Simulation summary

crystal & space group & system & functional & volume [Å³/atom] & experiment \\
\hline
hexagonal GaLiO$_2$ & P6$_3$/mmc, no. 194 & - & DFT (PBE) & 11.1 & GaLiO2 (Pna21): volume 10.75 Å³/atom (diffraction) \\
tetragonal VTaSe$_5$ & I4mm, no. 107 & at 8 GPa & DFT (PBEsol) & 22.0 & - \\
orthorhombic ZrS$_2$ & Pca2$_1$, no. 29 & - & PET-OMAD-S (machine-learned potential) & 19.5 & - \\
orthorhombic GaCuAsCl & I2$_1$2$_1$2$_1$, no. 24 & -0.8% biaxial strain parallel to (100) & DFT (PBE) & 23.0 & - \\
orthorhombic Ga$_3$InP$_2$As$_2$ & Amm2, no. 38 & - & DFT-LDA & 22.1 & - \\
rhombohedral Pb$_2$NaCsF$_6$ & R3, no. 146 & - & DFT (PBE) & 20.7 & - \\
trigonal AlBN$_2$ & P3m1, no. 156 & - & DFT (r2SCAN) & 8.2 & - \\
trigonal Ag$_3$Rb$_5$ & P3m1, no. 156 & - & DFT (PBE) & 59.3 & - \\
tetragonal Cs$_2$ClBr & P4/mmm, no. 123 & +3.6% biaxial strain parallel to (001) & DFT (r2SCAN) & 40.2 & - \\
rhombohedral ReMoS$_4$ & R3m, no. 160 & at 3 GPa & PBE+D3(BJ) & 16.2 & - \\
InGa3AlP5 & R3m & +2.25% biaxial strain in the (0001) plane & PET-OMat-S (machine-learned potential) & 22.7 & - \\
BaZnAsF & P4/nmm & - & DFT (PBEsol) & 20.9 & - \\
hexagonal GaAs & P6$_3$/mmc, no. 194 & - & DFT-LDA & 18.5 & GaAs (F-43m): volume 22.59 Å³/atom (diffraction) \\
monoclinic HfCaRb$_2$Se$_4$ & C2/m, no. 12 & - & PET-MAD-S 1.6 (machine-learned potential) & 29.2 & - \\
monoclinic Co$_2$GeSi & P2$_1$, no. 4 & - & MACE-MPA-0 (machine-learned potential) & 11.5 & - \\
trigonal AlNbTi$_2$C$_2$ & P3m1, no. 156 & at 12 GPa & DFT (r2SCAN) & 12.2 & - \\